When Gd3Ga5O12 (Ia-3d) is measured, a = 12.376 Å (garnet, flux grown). Calculations on GGG (GGG) with PBE yield a lattice constant a of 12.509 Å.
With r2SCAN, we obtain for orthorhombic perovskite lanthanum gallium oxide an elastic constant C66 of 99.1 GPa.
With revPBE, we obtain for A15 AuNb3 a magnetic moment of 0.00 μB per atom.
Calculations on tetragonal barium copper sulfide fluoride (space group P4/nmm) with r2SCAN+D3 yield a formation energy of -2.30 eV per atom.
In experiments on AgI (P63mc), the shear modulus is 4.4 GPa (β), the Young's modulus is 12 GPa (β), the Poisson's ratio is 0.4 (β), the C11 is 29.3 GPa (β, single crystal, 298 K, constant electric field), the C12 is 21.3 GPa (wurtzite, 298 K) and the C13 is 19.6 GPa (wurtzite, 298 K). With vdW-DF3-opt2, we obtain for beta-silver monoiodide (space group P6_3mc) an isotropic shear modulus of 4.79 GPa, an isotropic Young's modulus of 13.7 GPa, an isotropic Poisson's ratio of 0.426, an elastic constant C11 of 37.0 GPa, an elastic constant C12 of 28.1 GPa and an elastic constant C13 of 25.9 GPa.
Measurements on Ni2TiSn (Fm-3m) find a volume of 14.11 Å³/atom (diffraction). With BEEF-vdW, we obtain for Ni2TiSn (space group Fm-3m) a volume of 14.5 Å³ per atom.
In the lab, Zn2SiO4 (R-3) shows a formation enthalpy of -1636.7 kJ/mol (298 K). Calculations on Zn2SiO4 (space group R-3) with PBE yield a formation energy of -2.03 eV per atom.
With MS2, we obtain for cubic Os2CsO6 (space group Fd-3m) a formation energy of -1.19 eV per atom.